Compound  Space group  System  experiment  Theory  Remark  Result
rutile NbO2  P42/mnm  -  NbO2 (I41/a): band gap 0.88 eV  optB86b-vdW  -  computed band gap 0.00 eV
NaCuSe  No. 129  +2.4% strain applied along the [110] axis  -  HSE06 hybrid DFT  -  computed band gap 1.26 eV
normal spinel magnesium gallium oxide  -  ε$_{biax}$ = -3% in the (001) plane  -  GGA-PBE  -  energy relative to the unstrained cell 12.39 meV/atom; mean in-plane stress, positive in tension -6.239 GPa
Mg2Sn2As3  R3m  -  -  GGA-PBE  -  volume 24.0 Å³ per atom
Hf$_2$ZrC$_2$N  No. 156  -  -  GGA-PBE  -  computed band gap 0.00 eV
Heusler LiAg$_2$In  -  +1% strain applied along the [111] axis  -  WC  -  density of states within about 0.2 eV of the Fermi level 0.281 states/eV per atom; mean Fermi velocity 12.32 10⁵ m/s
V$_2$CSi  No. 166  -  -  GGA-PBEsol  doubtful: the average over energy may be far from the value at the Fermi level itself, and can even change the other way  density of states within about 0.2 eV of the Fermi level 0.972 states/eV per atom
gamma-calcium orthosilicate  No. 62  ε$_{biax}$ = +2.4% in the (010) plane  unstrained Ca2SiO4 (Pnma): volume 14.02 Å³/atom (diffraction)  PET-MAD-S 1.6 (machine-learned potential)  -  volume 14.1 Å³ per atom
FeRu$_3$Zn$_2$Ge$_2$  No. 107  -  -  GGA-PBE  -  formation energy -0.05 eV per atom
scheelite hafnium germanate  -  under biaxial strain of +3% in the (001) plane, other dimensions fixed  -  GGA-PBEsol  doubtful  hole mass (harmonic mean over directions) 0.858 m_e; energy relative to the unstrained cell 31.68 meV/atom
A15 trivanadium silicide  -  -  -  r2SCAN meta-GGA  -  density of states within about 0.2 eV of the Fermi level 1.442 states/eV per atom
TiTaO4  P-4m2  -  -  GGA-PBEsol  -  density of states within about 0.2 eV of the Fermi level 0.743 states/eV per atom; spin polarisation near the Fermi level 81.57 %; largest spin moment on one atom 0.666 μB
Ca$_3$MgO$_4$  No. 123  -  -  SevenNet-0 (machine-learned potential)  -  bulk modulus 108 GPa
HfSn$_3$Se$_6$S$_2$  -  two-dimensional (2D) nanosheet, biaxial strain ε$_∥$ = +1.5%  -  PBE0@PBE  -  ionization potential 7.07 eV
Mg2ZrSnO6  Fm-3m  -  -  rSCAN  doubtful  hole mass (harmonic mean over directions) 1.489 m_e
Ru$_5$Pt  No. 59  ε$_{biax}$ = +1.5% in the (001) plane  -  WC  -  density of states within about 0.4 eV of the Fermi level 0.993 states/eV per atom
LuAg2GaO4  C2/m  -  -  SevenNet-0 (machine-learned potential)  -  shear modulus (Hill average) 32.94 GPa; Young's modulus (Hill average) 90.68 GPa; Poisson's ratio (Hill average) 0.377; longitudinal speed of sound in a polycrystal 4.663 km/s; transverse speed of sound in a polycrystal 2.075 km/s; elastic Debye temperature 287.7 K
gadolinium(III) nitride (GdN)  No. 225  -  GdN (Fm-3m): band gap 0.95 eV (film, 95 nm, optical absorption)  HSE06 hybrid DFT  -  computed band gap 0.00 eV
Mg$_3$Zn$_3$S$_5$Se  No. 156  -  -  PET-OMAD-S (machine-learned potential)  -  bulk modulus 83 GPa
La3LuO6  R-3  -  -  SevenNet-0 (machine-learned potential)  -  bulk modulus 118 GPa
ScGaN$_2$  No. 123  with the lattice vectors of ScAlN$_2$  -  HSE06 hybrid DFT  -  computed band gap 0.98 eV
In$_2$AsP  No. 115  -  -  GGA-PBE  -  volume 28.1 Å³ per atom
CoNiCu$_2$  No. 99  ε$_{biax}$ = -1.2% in the (001) plane  -  PET-OMat-S (machine-learned potential)  -  volume 11.2 Å³ per atom
FeCo$_2$NiB$_2$  No. 8  -  -  GGA-PBEsol  -  shortest distance from B to its first shell of neighbours 2.085 Å; longest distance from B to its first shell of neighbours 2.136 Å